With PBE, we obtain for the (010) facet of Pb₃Sn₂S₅ (C2/m) (4.2 Å slab) an ionization energy of 4.80 eV.

With PBEsol0, we obtain for wurtzite GaP (P63mc) a theoretical widest gap near the Fermi level of 2.766 eV and a theoretical gap between filled and empty levels of 2.766 eV. Experiment gives GaP (P63mc) a band gap of 2.19 eV (nanostructure, film, 10 K, photoluminescence excitation).

Calculations on the (110) facet of B3 aluminum phosphide (7.7 Å slab) with SCAN yield an electron affinity of 4.35 eV.

With PBE, we obtain for Cu replacing Zn (site 1 of 2) in ordered Mg₀.₄Zn₀.₆O (R-3m) (16.7% Cu substitution) a lattice constant a of 3.035 Å, a lattice constant c of 37.30 Å, a mean distance from the doped site to its 6 nearest neighbours of 2.270 Å and a change in volume per atom of 0.278 %.

Calculations on I replacing Te (next to 2 Ag and 4 Sc) in NaAgSc₂Te₄ (P4/mmm) (substitution level 1/16) with LDA yield a density of states within about 0.4 eV of the Fermi level of 0.323 states/eV per atom.

Calculations on a neutral Sb-on-Al antisite defect (next to 2 P and 2 Sb) in ordered AlP₀.₇₅Sb₀.₂₅ (Amm2) (32-atom supercell, elemental reference states) with r2SCAN (remark: doubtful) yield a formation energy of 3.06 eV.

Calculations on a neutral missing Mo atom in ordered W₀.₅Mo₀.₅Si₂ (Cmmm) (supercell size: 36 atoms) with PBE yield a mean outward shift of the defect site's first shell of neighbours of -0.042 Å and a largest shift of a host atom of 0.076 Å.

Calculations on vanadium replacing Ti (site 1 of 2) in ordered Hf₀.₂₅Ti₀.₇₅O₂ (Immm) (substitution level 1/9) with r2SCAN yield a net spin moment of the cell of 1 μB and a largest spin moment on one atom of 0.791 μB.

Calculations on B replacing C in HfZr₂CN₂ (P-3m1) (substitution level 1/4) with PBEsol yield a density of states within about 0.4 eV of the Fermi level of 0.273 states/eV per atom.

With PBEsol, we obtain for the (0001) facet of nickel disilicide (P-3m1) (10.6 Å slab) a mean distance to the nearest neighbour of 2.369 Å, a distance between the film's outermost nuclei of 8.973 Å and a shortest distance between two atoms of 2.320 Å.

Calculations on S replacing Se in Na₃AsSe₃ (P2₁3) (substitution level 1/12) with PBE (remark: doubtful: it includes the strain energy of another functional's geometry) yield a substitution energy of -0.13 eV.

Calculations on a neutral missing Ta atom in M'-type yttrium tantalate (24-atom supercell, elemental reference states) with MACE-MPA-0 (machine-learned potential) yield a formation energy of 17.19 eV.

With PBEsol, we obtain for a (10-10) film of PtCuSn2 (about 11 Å thick, with Si for the outermost Sn) a density of states within about 0.2 eV of the Fermi level of 0.447 states/eV per atom.

Calculations on clinopyroxene magnesium metagermanate (C2/c) with MACE-MPA-0 (machine-learned potential) yield a formation energy of -2.31 eV per atom. As measured, MgGeO3 (phase not stated) has a formation enthalpy of -1208.3 kJ/mol (298 K).

Calculations on a neutral missing Co atom in CoAgAs₄ (P2₁/c) (24-atom supercell, elemental reference states) with MACE-MPA-0 (machine-learned potential) yield a formation energy of 1.70 eV.

Calculations on In4GaP5 (R3m) with PET-OMat-S (machine-learned potential) yield a bulk modulus of 60 GPa.

With PET-OMat-S+D3(BJ) (machine-learned potential), we obtain for InAl₂As₂Sb (Imm2) (remark: without LO-TO splitting) a highest zone-center phonon of 352 cm⁻¹.

Calculations on a neutral O interstitial in Y2TaNbO8 (C2) (24-atom cell) with PW91 yield a theoretical widest gap near the Fermi level of 3.326 eV and a theoretical gap between filled and empty levels of 3.326 eV.

With MACE-MPA-0 (machine-learned potential), we obtain for the (100) facet of zirconium germanate (Cmmm) (6.5 Å slab) a surface energy of 0.52 J/m².

With PBEsol, we obtain for the (11-20) facet of ordered InP₀.₂As₀.₈ (R3m) (6.4 Å slab) an ionization energy of 4.97 eV.

With PBEsol, we obtain for CrMnB2 (Amm2) a lattice constant a of 2.911 Å, a lattice constant b of 2.918 Å and a lattice constant c of 7.633 Å.

Calculations on the (110) facet of chalcopyrite MgSnAs₂ (6.5 Å slab) with PBE yield a mean distance to the nearest neighbour of 2.612 Å, a distance between the film's outermost nuclei of 4.980 Å and a shortest distance between two atoms of 2.530 Å.

Calculations on the (100) surface of alpha-PbO2-type GeO2 (Pbcn) (8.8 Å film) with PBE+D3 yield an ionization energy of 8.32 eV.

With PW91, we obtain for ordered Ge₀.₂₅Si₀.₇₅ (P3m1) a theoretical gap between filled and empty levels of 0.192 eV.